DFT (r2SCAN) gives Sn₃O₄ in P4₂/mbc a cell volume per atom of 16.7 Å3/atom. r2SCAN+rVV10 predicts that EuBi₁₀HfGe₁₂Te₃₆ in C2 has a formation energy of -0.27 eV/atom. hybrid DFT (HSE06) predicts that Ba3TiO5 in P3121 has a cell volume per atom of 17.5 Å3/atom. DFT (r2SCAN) predicts that the point defect v(O)⁰ in Sr₁₃Nd₃Al₈Ta₈O₄₈ in F4̄3m (oxygen-rich environment) has a defect formation energy of 6.09 eV. DFT (r2SCAN) predicts that the (0001) surface of AlRhO3 in R-3 (remark: on (0001), C next to Al, H to Al and O) has an E_a(CH₄* dissociation, r2SCAN) of 1.13 eV. r2SCAN+U+rVV10 predicts that CoO₂ in P3̄1m has a formation energy of -0.55 eV/atom. DFT (r2SCAN) predicts that Zr7Nb6N15 in C2/m has a mass density of 6.92 g/cc, an energy above the convex hull of competing phases of 138 meV/atom, a crystal binding energy relative to isolated atoms of 6.85 eV/atom and a Fermi-level density of states of 0.27 per eV per atom. DFT (r2SCAN) gives the (112̄3) surface of Chevrel-phase Mo₃Te₄ a surface energy γ of 0.36 J m⁻². r2SCAN+rVV10 gives the (32-1) surface of Ag2Mg7SnTe10 in P2 (remark: may be polar) a surface energy γ of 0.46 J m⁻². DFT (r2SCAN) gives Al₅B₈ in I4/mmm a formation energy of 0.33 eV/atom. DFT (r2SCAN) gives the (011) surface of MnP-type PdGe in Pnma a vacuum work function of 4.67 eV. r2SCAN+rVV10 predicts that the (111) surface of La27As26I in Pm-3m (remark: perhaps lowered by a distortion) has a surface energy γ of 0.84 J m⁻². DFT (r2SCAN) gives Ti₂CuAu₂ in I4/mmm (remark: with spin-orbit coupling) an energy above the convex hull of competing phases of 54 meV/atom. DFT (r2SCAN) gives Ni2Pd4GaSi5 in Pmc21 a K_0 of 165 GPa. r2SCAN, averaged at 300 K, over all directions predicts that Li₃Zn₂Be₂Al₃S₁₀ in Pna2₁ has an average hole effective mass of 1.92 mₑ. r2SCAN+rVV10 predicts that Th3Sc3Zr4Pt7Au3Pb7Sn3 in R3m has a formation energy of -0.90 eV/atom. DFT (r2SCAN) predicts that the (101) surface of KCaSF in Pnma has a surface energy γ of 0.36 J m⁻². r2SCAN+rVV10 gives PaS₂ in P3̄m1 (remark: the magnetic order is undecided) a maximum local moment m_max of 0.90 μ_B, a magnetic polarization J of 0.14 T and an energy by which FM order is favored over the best competing order of 0.0 meV per magnetic atom. DFT (r2SCAN) predicts that the (111) surface of Au₂TiAl in Fm3̄m has a vacuum work function of 4.63 eV. r2SCAN+rVV10 predicts that the (010) surface of SnGe₃(SeO₃)₈ in P2₁/c has a surface energy γ of 0.95 J m⁻². DFT (PBEsol) predicts that NbB₂ in P3̄m1 has a formation energy of -0.52 eV/atom. Measurements on NbB2 (P6/mmm) find a formation enthalpy of -181 kJ/mol (298 K, direct synthesis calorimetry). DFT (r2SCAN) predicts that the (100) surface of Mo₅PtGe₂ in I4/mcm has a surface energy γ of 2.04 J m⁻². RPBE gives the (112) surface of Li₂Pd₄GeSi in P4/mmm a ΔE_O (RPBE) of -0.04 eV, a *CO adsorption energy ΔE from RPBE of -0.76 eV and a DFT-RPBE adsorption energy of atomic oxygen minus that of CO of 0.72 eV. DFT (r2SCAN) gives the (101̄) surface of CdBe₃Se₄ in P2₁ a surface energy γ of 0.43 J m⁻².